Calculated properties

We ran r2SCAN+rVV10 on Li5PO (Cmc21) and found that its mean atomic volume is 11 Å^3/atom.

When K2Na2O(O2) (P-6m2) is calculated with HSE06, the mean atomic volume is 16 Å^3/atom.

When ScVNi2Sb2 (scandium vanadium nickel antimonide) (I-42d) is calculated with r2SCAN, the mean atomic volume is 18 Å^3/atom.

When Ba3AgGaGeO8 (Cm) is calculated with r2SCAN+U, the mean atomic volume is 16 Å^3/atom.

When FeMo2O4 (iron molybdenum oxide) (I4_1/amd) is calculated with r2SCAN+U, the mean atomic volume is 12 Å^3/atom.

When Ca2FeMoO6 (calcium iron molybdenum oxide) (R3) is calculated with r2SCAN, the mean atomic volume is 12 Å^3/atom. In the lab, Ca2FeMoO6 (P21/c) shows a volume of 11.52 Å³/atom (diffraction).

We ran r2SCAN on intermetallic YbLuMg2 (Fm-3m) and found that its mean atomic volume is 27 Å^3/atom.

When Li5Fe3S6 (lithium iron sulfide) (Cm) is calculated with r2SCAN, the mean atomic volume is 18 Å^3/atom.

When PdP2O6 (Pmna) is calculated with PBE, the mean atomic volume is 15 Å^3/atom. In the lab, it shows a volume of 13.41 Å³/atom (diffraction).

When Pb3C12ClF5 (P1) is calculated with r2SCAN, the mean atomic volume is 14 Å^3/atom.

When MnBr3 (R-3c) is calculated with r2SCAN+rVV10, the mean atomic volume is 26 Å^3/atom.

We ran r2SCAN on BaZn2Ge2 (barium zinc germanide) (I4/mmm) and found that its mean atomic volume is 22 Å^3/atom.

We ran r2SCAN on Li2Fe3O5 (lithium iron oxide) (P-1) and found that its mean atomic volume is 9 Å^3/atom.

We ran PBE on intermetallic ReMn3 (Pm-3n) and found that its mean atomic volume is 12 Å^3/atom.

When SrNb3O6 (strontium niobium oxide) (P6_322) is calculated with r2SCAN, the mean atomic volume is 14 Å^3/atom.

When ordered Ba0.5Sr0.5HfO3 (Pmma) is calculated with r2SCAN, the mean atomic volume is 14 Å^3/atom.

When intermetallic La2Pt3Zn (P6_3/mmc) is calculated with r2SCAN, the mean atomic volume is 20 Å^3/atom.

When ScTiNbB6 (scandium titanium niobium boride) (P-6m2) is calculated with r2SCAN, the mean atomic volume is 9 Å^3/atom.

When Rb4Nb3VO12 (rubidium niobium vanadium oxide) (I4mm) is calculated with r2SCAN+rVV10, the mean atomic volume is 15 Å^3/atom.

We ran PBE on ThTi2O6 (thorium titanium oxide) (C2/c) and found that its mean atomic volume is 12 Å^3/atom. In experiments on it, the volume is 12.07 Å³/atom (diffraction).

We ran PBE on NiAs-type ScTe and found that its mean atomic volume is 26 Å^3/atom.

We ran r2SCAN on RbMgP (rubidium magnesium phosphide) (P4/nmm) and found that its mean atomic volume is 27 Å^3/atom.

When K2AgFeF6 (Fm-3m) is calculated with r2SCAN+U, the mean atomic volume is 16 Å^3/atom.

We ran r2SCAN+D3 on Lu2(CN2)3 (R32) and found that its mean atomic volume is 15 Å^3/atom. Measurements on it find a volume of 15.16 Å³/atom (293 K, diffraction).

We ran r2SCAN on NaLaEuH6 (P3) and found that its mean atomic volume is 13 Å^3/atom.

We ran r2SCAN+U on Na3MnO4 (Pmn21) and found that its mean atomic volume is 15 Å^3/atom.

When intermetallic NbPtIn (P4/nmm) is calculated with r2SCAN, the mean atomic volume is 19 Å^3/atom.

We ran r2SCAN+rVV10 on CsFePdF6 (Imma) and found that its mean atomic volume is 16 Å^3/atom.

When Au2TcI6 (C2/m) is calculated with r2SCAN+rVV10, the mean atomic volume is 38 Å^3/atom.

When UGeAs (I4/mmm) is calculated with r2SCAN, the mean atomic volume is 21 Å^3/atom.

When AlSbO3 (R3m) is calculated with r2SCAN+rVV10, the mean atomic volume is 11 Å^3/atom.

When LuMoB4 (lutetium molybdenum boride) (P-62m) is calculated with PBE, the mean atomic volume is 11 Å^3/atom.